Computed values

Calculations on a neutral Se vacancy in a sheet of SnSe2 (36-atom cell) with PBE+D3(BJ) yield a work function φ of 4.95 eV.
Calculations on the (111) surface of L12 Ni3Pd (Pm-3m) (6.3 Å film) with WC yield a work function φ of 5.07 eV.
With revPBE, we obtain for the (100) face of ZrTiCoSi₂ (I-4m2, no. 119) (3.8 Å film) a work function φ of 3.21 eV.
Calculations on the (0001) surface of CdIn3 (P63/mmc) (10.8 Å film) with GGA-PBE yield a work function φ of 3.82 eV.
With revPBE, we obtain for the (11-20) face of TaNbMo₃ (R3m, no. 160) (9.1 Å film) a work function φ of 4.00 eV.
Calculations on the (110) surface of AgCuZn2 (P4/mmm) (6.4 Å film) with WC yield a work function φ of 4.44 eV.
With vdW-DF-C09, we obtain for a film, in (0001) orientation, of Ag (about 14 Å thick, with Ti for the outermost Ag) a work function φ of 3.93 eV.
Measurements on TaSi2 (P6222) find a work function of 4.71 eV (298 K). With GGA-PBEsol, we obtain for the (001) face of TaSi₂ (I4/mmm, no. 139) (4.1 Å film) a work function φ of 4.42 eV.
Measurements on C (graphene, P63/mmc) find a work function of 4.34 eV (monolayer, film). Calculations on an atomically thin sheet of graphite (C) (P6₃/mmc, no. 194) (2 layers) with MS2 (remark: doubtful) yield a work function φ of 4.08 eV.
Calculations on the (100) surface of HfNiSi2 (Pmn21) (3.8 Å film) with r²SCAN yield a work function φ of 4.45 eV.
With LDA, we obtain for a film, in (11-20) orientation, of Bi (about 12 Å thick, with Sb for the outermost Bi) a work function φ of 4.75 eV.
With GGA-PBE, we obtain for a film, in (100) orientation, of Ta₃B₂ (about 9 Å thick, with V for the outermost Ta) a work function φ of 4.23 eV.
Experimentally, WO3 (P21/c) has a work function of 6.8 eV (photoemission spectroscopy). With GGA-PBEsol, we obtain for the (11-20) face of h-WO₃ (P6/mmm, no. 191) (4.9 Å film) a work function φ of 5.86 eV.
Calculations on the (11-20) surface of Co2NiSi6 (P-3m1) (3.8 Å film) with GGA-PBE yield a work function φ of 4.55 eV.
With GGA-PBEsol, we obtain for the (100) face of EuPd₂Si₂ (I4/mmm, no. 139) (4.2 Å film) a work function φ of 3.96 eV.
Calculations on a film, in (001) orientation, of ZrC (about 9 Å thick, with Hf for the outermost Zr) with GGA-PBE yield a work function φ of 4.06 eV.
Calculations on a (001) film of PtAl (about 10 Å thick, with Ga for the outermost Al) with WC yield a work function φ of 4.67 eV.
Calculations on the (110) surface of Mo5As4 (I4/m) (6.8 Å film) with GGA-PBEsol yield a work function φ of 4.27 eV.
With GGA-PBEsol, we obtain for the (110) surface of SrCu2Sb2 (P4/nmm) (6.8 Å film) a work function φ of 4.11 eV.
With LDA, we obtain for the (11-20) surface of Bh CoPt (P-6m2) (9.4 Å film) a work function φ of 5.22 eV.
With GGA-PBEsol, we obtain for the (010) face of Nb₂WMo (Cmmm, no. 65) (4.5 Å film) a work function φ of 4.60 eV.
Calculations on the (100) face of Co₂HfSi₂ (I4/mmm, no. 139) (7.4 Å film) with GGA-PBE yield a work function φ of 4.32 eV.
Calculations on the (11-20) surface of NiAg (P-6m2) (9.6 Å film) with revPBE yield a work function φ of 4.13 eV.
With GGA-PBEsol, we obtain for the (11-20) face of PdNi (P-6m2, no. 187) (8.0 Å film) a work function φ of 4.80 eV.